Benchmark for C10H8N6 (P21/c)

### Volume
| source | value | notes |
|---|---|---|
| measured | 10.30 Å³/atom | 288 K, diffraction |
| HSE06+D3 | 9.984 Å³/atom | calculated |
| r2SCAN+D3(BJ) | 9.652 Å³/atom | calculated |
| rVV10 | 9.674 Å³/atom | calculated |
| PET-MAD-S 1.6+D3(BJ) (machine-learned potential) | 9.858 Å³/atom | calculated |
| r2SCAN+rVV10 | 9.53 Å³/atom | calculated |
| r2SCAN+D4 | 9.735 Å³/atom | calculated |